S₇Se₂ (space group P1) by DFT-LDA → calculated widest gap near the Fermi level 1.328 eV, calculated gap between filled and empty levels 1.328 eV
GeO₂Sn (space group P4/nmm), neutral O monovacancy (V_{O}) (next to 4 Ge), supercell of 32 atoms by r2SCAN meta-GGA → calculated widest gap near the Fermi level 0.201 eV, calculated gap between filled and empty levels 0.201 eV
Ba₂O₆SnZr (space group P4/mmm) by SCAN → calculated widest gap near the Fermi level 3.893 eV, calculated gap between filled and empty levels 3.893 eV [observed: BaZr0.5Sn0.5O3 (alloy, Pm-3m): band gap = 4.2 eV (UV-vis diffuse reflectance at room temperature)]
LaO₆Y₃ (space group P3m1) by B3LYP+D3(BJ) → calculated widest gap near the Fermi level 5.953 eV, calculated gap between filled and empty levels 5.953 eV
WSe₂ (tungsten diselenide), P substituting for Se (P_{Se}) in a sheet, substituted fraction x = 1/24 by DFT (PBEsol) → calculated widest gap near the Fermi level 1.606 eV, calculated gap between filled and empty levels 0.000 eV
Al₂As₃Ga (space group P3m1), +1% biaxial epitaxial strain on (0001), i.e. {111} referred to the cubic parent cell by HSE06 hybrid DFT → calculated widest gap near the Fermi level 1.841 eV, calculated gap between filled and empty levels 1.841 eV
GeMg₂O₆Sn (space group R3), B substituting for Sn (B_{Sn}), substituted fraction x = 1/4 by DFT (PBEsol) → calculated widest gap near the Fermi level 1.643 eV, calculated gap between filled and empty levels 0.000 eV
orthorhombic magnesium silicon nitride (space group Pna2₁), Al substituting for Si (Al_{Si}), with 25% aluminum by DFT-LDA → calculated widest gap near the Fermi level 3.934 eV, calculated gap between filled and empty levels 0.000 eV [observed: undoped MgSiN2 (Pna21): band gap = 5.6 eV (X-ray emission and absorption)]
alpha-iron(III) fluoride, neutral Fe monovacancy (V_{Fe}), supercell of 32 atoms by HSE03 (remark: not the ground state) → calculated widest gap near the Fermi level 2.009 eV
Cu2O (space group Pn-3m) by HSE06 hybrid DFT → calculated widest gap near the Fermi level 2.102 eV, calculated gap between filled and empty levels 2.102 eV [observed: band gap = 2.17 eV (cuprite)]
SSe₃W₂ (space group P3m1) by DFT-LDA → calculated widest gap near the Fermi level 0.769 eV, calculated gap between filled and empty levels 0.769 eV
Cd₅S₃Se₃Zn (space group P3m1) by DFT (PBE) → calculated widest gap near the Fermi level 0.662 eV, calculated gap between filled and empty levels 0.662 eV
Na₂NiO₄Ti (space group P2/m), neutral Ni on the Na site (Ni_{Na}) (site 2 of 2), supercell of 32 atoms by vdW-DF-C09 (remark: doubtful: the cell's symmetry or starting geometry may have kept it from a lower structure) → calculated widest gap near the Fermi level 0.621 eV, calculated gap between filled and empty levels 0.000 eV
K₂PdCl₆ (potassium hexachloropalladate(IV)) (space group Fm3̄m) by DFT (PBE) → calculated widest gap near the Fermi level 1.144 eV, calculated gap between filled and empty levels 1.144 eV
GeSi₂ (space group Cm), neutral Si on the Ge site (Si_{Ge}) (site 3 of 3), supercell of 36 atoms by HSE03 → calculated widest gap near the Fermi level 0.984 eV, calculated gap between filled and empty levels 0.984 eV
Co3O4 (space group Fd-3m) by vdW-DF (remark: not the ground state) → calculated widest gap near the Fermi level 0.315 eV, calculated gap between filled and empty levels 0.315 eV